MgTiN$_{2}$ in Pmmn / GGA-PBEsol (remark: doubtful) / average ε$_{∞}$ 10.02 / polarization-averaged long-wavelength refractive index 3.165
rock-salt GaN, uniaxial [001] strain of -1% / PET-OMAD-S (machine-learned potential) / atomic volume 9.4 Å3/atom [measured: unstrained GaN (P63mc): volume = 11.52 Å³/atom (diffraction)]
Ge4S2SeTe in C2/m / r²SCAN / atomic volume 22.0 Å3/atom
ordered Ba$_{0.25}$Ca$_{0.75}$Ge$_{2}$ in R32, uniaxial [0001] strain of -3% / r²SCAN / cell parameter a 9.610 Å / c lattice constant 10.94 Å / ρ 4.775 g/cm³ / nearest-neighbor distance averaged over all atoms 2.698 Å / shortest bond length from Ge to its first coordination sphere 2.472 Å / largest Ge–ligand distance in the first coordination shell 2.501 Å
ordered Rb$_{0.5}$Na$_{0.5}$LiSe in P4mm, using the RbNaLi$_{2}$S$_{2}$ cell parameters / HSE / calculated bandgap 3.11 eV
defect zinc-blende Si$_{3}$P$_{4}$ / GGA-PBEsol / modulus of rigidity (Hill average) 56.05 GPa / E$_{VRH}$ 134.3 GPa / C$_{11}$ 127.9 GPa / C$_{12}$ 47.42 GPa / C$_{44}$ 70.00 GPa
ordered Ba$_{0.5}$Ca$_{0.5}$HfO$_{3}$ in Imm2, using the SrCaHf$_{2}$O$_{6}$ cell parameters / GGA-PBEsol / lowest optical phonon frequency at Γ (imaginary shown as negative) -69.68 cm-1 / average ε$_{∞}$ 4.649 / polarization-averaged long-wavelength refractive index 2.156
ordered Mg$_{0.5}$Zn$_{0.5}$GeP$_{2}$ in I$\bar{4}$ / HSE12s / calculated smallest direct gap 2.058 eV
Zr$_{3}$RuPd$_{2}$Al$_{3}$ in P$\bar{6}$2m / r²SCAN / ρ 7.002 g/cm³ / nearest-neighbor distance averaged over all atoms 2.613 Å / cell parameter a 6.578 Å / c lattice constant 4.231 Å / average Ru-site bond length (9 nearest neighbors) 2.656 Å
Ca$_{2}$Sb$_{2}$O$_{7}$ in C2/m / HSE / calculated smallest direct gap 4.613 eV
ordered Sn$_{0.5}$Si$_{0.5}$S$_{2}$ in I$\bar{4}$ / optB88-vdW (remark: doubtful: it relaxed to a cell whose proportions differ from the given one's by over 8%) / atomic volume 24.9 Å3/atom
Hg4At3Br5 in Cm / r2SCAN+D3(BJ) / ρ 6.956 g/cm³ / nearest-neighbor distance averaged over all atoms 2.558 Å / cell parameter a 27.17 Å / b lattice parameter 4.626 Å / c lattice constant 7.217 Å / lattice angle β of the conventional cell 105.4 degrees
InNiSn in F$\bar{4}$3m / r²SCAN / electronic DOS in a window of about ±0.2 eV centered on the Fermi energy 0.343 states/eV per atom / avg. Fermi velocity v$_{F}$ 9.975 10⁵ m/s / orientationally averaged unscreened plasma frequency 6.915 eV / ⟨ρλ⟩ (orientational average) 10.84 10⁻¹⁶ Ω m²
B$_{5}$P$_{3}$AsSb in R3m / HSE / calculated smallest direct gap 2.405 eV
Ti2Pt in C2/m / SevenNet-l3i5 (machine-learned potential) / atomic volume 16.0 Å3/atom
BaPb$_{3}$O$_{4}$ in I4mm, uniaxial [100] strain of +0.75% / GGA-PBEsol / ε$_{s}$ 18.2